formula  space group  system  functional  remark  result  observed
Hg4STe3  C2/m  -  MACE-MPA-0 (machine-learned potential)  -  bulk modulus 41 GPa  -
Zr3VIn2C2  P3m1  -  PBEsol  -  volume 17 Å³ per atom  -
Hf2AlN  Immm  -  optB86b-vdW  doubtful: it includes the strain energy of another functional's geometry  formation energy -0.8 eV per atom  -
AgZn2BO4  I-42m  -  HSE12  -  calculated band gap 2.6 eV  -
ZrPb  Cmcm  -  r²SCAN  -  density of states within about 0.2 eV of the Fermi level 0.502 states/eV per atom  -
Zn3AsCl2I  Pm  -  PBEsol+D3(BJ)  -  mean electron effective mass 0.19 electron masses  -
SrNiCuGa  R3m  -  PBEsol  -  density of states within about 0.2 eV of the Fermi level 0.533 states/eV per atom; mean Fermi velocity 5.532 10⁵ m/s; shear modulus (Hill average) 30.41 GPa; Young's modulus (Hill average) 79.17 GPa; elastic constant C11 159.1 GPa; elastic constant C12 64.04 GPa  -
Y6AsPSe4  C2/m  -  PBEsol  -  density of states within about 0.4 eV of the Fermi level 0.399 states/eV per atom; shear modulus (Hill average) 48.46 GPa; Young's modulus (Hill average) 122.3 GPa; highest zone-centre vibration of the computed cell 307.8 cm⁻¹; energy of mixing from Y3PSe2 and Y3AsSe2 in the P-3m1 structure 0.483 meV/atom; Poisson's ratio (Hill average) 0.262  -
magnesium sulfate  I-4  under uniaxial strain of +1% in the [001] direction  PET-OMat-S (machine-learned potential)  -  volume 18 Å³ per atom  unstrained MgSO4 (Pnma): volume = 11.35 Å³/atom (293 K, diffraction)
Hf2ScN  P63/mmc  under uniaxial strain of -1.2% in the [11-20] direction  r²SCAN  -  lattice constant c 15.69 Å; density 9.837 g/cm³; mean distance to the nearest neighbour 2.485 Å; shortest distance from Sc to its first shell of neighbours 3.189 Å; longest distance from Sc to its first shell of neighbours 3.233 Å; mean transverse strain 0.270 %  -
TiV2Sn  Ama2  -  r²SCAN  -  density 6.993 g/cm³; mean distance to the nearest neighbour 2.580 Å; lattice constant a 5.038 Å; lattice constant b 6.944 Å; lattice constant c 7.288 Å; mean distance from the V site to its 14 nearest neighbours 2.925 Å  -
Na3LiZr2Se6  C2/m  -  r²SCAN  -  mean electronic relative permittivity 6.718; long-wavelength refractive index (mean over directions) 2.592  -
Ag2HgGeTeSSe2  P1  -  r²SCAN  -  volume 27 Å³ per atom  -
BaAuIn2Si  I4mm  -  HSE06  -  volume 25 Å³ per atom  -
Cr2Ir5Au  I4/mmm  -  PBEsol  -  bulk modulus 309 GPa  -
VNi5  C2/m  under uniaxial strain of +0.5% in the [001] direction  r²SCAN  -  lowest optical phonon at the zone centre (negative if imaginary) 181.2 cm⁻¹  -
beta-mercury sulfide  F-43m  under uniaxial strain of +0.5% in the [001] direction  PBEsol+D3  doubtful: the differences between the cells may be largely numerical noise or rounding; without LO-TO splitting  highest zone-center phonon frequency 219 cm⁻¹  HgS (F-43m): highest zone-centre phonon = 177 cm⁻¹ (film, optical spectra)
LaPt4Pd  P-6m2  -  SG4  without LO-TO splitting  highest zone-center phonon frequency 235 cm⁻¹  -
PbSi3CGe3  Amm2  biaxial ε_∥ = +0.75%, (010) plane  HSE06  -  calculated band gap 0.0 eV  -
CaScAg2Pb2  P-3m1  -  HSE06  without LO-TO splitting  highest zone-center phonon frequency 201 cm⁻¹  -
half-Heusler HfRhSb  F-43m  -  PBEsol  -  formation energy -1.0 eV per atom  -
FeMn3B2  Fmm2  biaxial ε_∥ = -1%, (001) plane  PBEsol  without LO-TO splitting  highest zone-center phonon frequency 631 cm⁻¹  -
Nb2Cr  I4/mcm  -  HSE06  -  lowest optical phonon at the zone centre (negative if imaginary) -153.3 cm⁻¹  -
ScAgAu  I4mm  -  PBEsol  -  density of states within about 0.2 eV of the Fermi level 0.366 states/eV per atom; mean Fermi velocity 5.433 10⁵ m/s; shear modulus (Hill average) 48.35 GPa; Young's modulus (Hill average) 128.1 GPa; elastic constant C11 147.8 GPa; elastic constant C12 118.1 GPa  -
GeTiO4  Cc  -  r²SCAN  doubtful  volume 21 Å³ per atom  -
PbMnF6  R-3m  -  PBEsol  -  formation energy -2.4 eV per atom  -
NbPdPt  Imm2  keeping the NbCoPd lattice  PBEsol  -  calculated band gap 0.0 eV  -
TlTaF6  R-3m  -  QSGW  -  calculated band gap 10.3 eV  -
Ca3STe2  P-3m1  -  LDA  -  volume 27 Å³ per atom  -
NiPdZn2As2  P-4m2  -  PBEsol  without LO-TO splitting  highest zone-center phonon frequency 239 cm⁻¹  -
Sr2PtZn3  R-3m  -  HSE06  -  calculated band gap 0.0 eV  -
magnesium sulfide  P63/mmc  keeping the MgSe lattice  r²SCAN  -  mean distance to the nearest neighbour 2.735 Å; mean distance from the S site to its 6 nearest neighbours 2.735 Å  -